First-principles data

BeSiP2 [I-42d] | HSE | computed band gap 1.89 eV
In2Ga3P4Sb [No. 160], (0001) plane strained biaxially by -1.6% | PBE0 | computed band gap 1.02 eV
Na3InI5Cl [No. 1] | HSE | computed band gap 2.56 eV
magnetite (Fe3O4) [Fd-3m], +3% uniaxial strain along [001] | GGA-PBEsol | computed band gap 0.00 eV
Zr3Ga [No. 221] | HSE | computed band gap 0.00 eV
SnPbHf2O6 [No. 160] | r²SCAN | computed band gap 3.00 eV
CaMgAsCl [No. 166], external pressure of 1.5 GPa | HSE06+D3 | computed band gap 2.66 eV
bct In, (100) in-plane biaxial strain of +3%, no out-of-plane cell relaxation | HISS | computed band gap 0.00 eV [experiment: unstrained In (I4/mmm): band gap = 0 eV (a metal, no gap)]
Ge4SSeTe2 [No. 160], external pressure of 1.5 GPa | HISS | computed band gap 0.55 eV
In7AlAs8 [No. 216] | DFT-LDA | computed band gap 0.00 eV
WSbO4 [No. 30], using the WBiO4 cell parameters | HSE12s | computed band gap 0.00 eV
Ta2O5 [No. 12] | DFT-LDA | computed band gap 3.14 eV [experiment: Ta2O5 (phase not stated): band gap = 4.0 eV (n-type)]